DFT results

crystal & symmetry & case & functional & remark & result & lab value \\
\hline
Cu$_{2}$GaScO$_{4}$ & P-3m1 & - & MACE-MPA-0 (machine-learned potential) & - & lowest optical phonon at the zone centre (negative if imaginary) 51.18 cm⁻¹ & - \\
NiZnO$_{2}$ & P-4m2 & - & DFT (PBE) & not the ground state & net moment 0.00 μB/atom & - \\
TiVO$_{4}$ & Imm2 & - & PET-OMat-S (machine-learned potential) & - & energy relative to the P21/c structure 5.45 meV/atom & - \\
Nb3CP2 & P-3m1 & - & RPBE & - & density of states within about 0.4 eV of the Fermi level 0.673 states/eV per atom & - \\
Ga$_{3}$Al$_{3}$As$_{5}$Sb & P3m1 & -1.5% biaxial strain parallel to (10-10) & GFN1-xTB (tight binding) & - & volume 23.2 Å³/atom & - \\
NbMoN$_{2}$ & Pmm2 & -3.6% biaxial strain parallel to (001) & revTPSS & - & volume 9.9 Å³/atom & - \\
ordered In$_{0.75}$Ga$_{0.25}$N & Pm & - & DFT (PBEsol) & doubtful: it relaxed to a cell whose proportions differ from the given one's by over 8% & volume 14.4 Å³/atom & - \\
AlN & F-43m & - & PET-OMat-S (machine-learned potential) & - & volume 10.7 Å³/atom & AlN (P63mc): volume = 10.43 Å³/atom (diffraction) \\
cubic K$_{2}$TeCl$_{6}$ & - & at p = 2 GPa & DFT (PBE) & - & calculated band gap 2.35 eV & - \\
cubic perovskite NaTaO$_{3}$ & - & - & DFT (PBEsol) & - & lowest optical phonon at the zone centre (negative if imaginary) -41.96 cm⁻¹; mean electronic relative permittivity 5.277; long-wavelength refractive index (mean over directions) 2.297; birefringence (extraordinary less ordinary index) 0.000 & - \\
La2CoFeO6 & Fm-3m & - & PET-OMat-S (machine-learned potential) & without LO-TO splitting & top optical phonon 700 cm-1 & - \\
LiMg$_{2}$Zn & Fm-3m & constrained to the LiMg$_{2}$Hg lattice & DFT (PBE) & - & calculated band gap 0.00 eV & - \\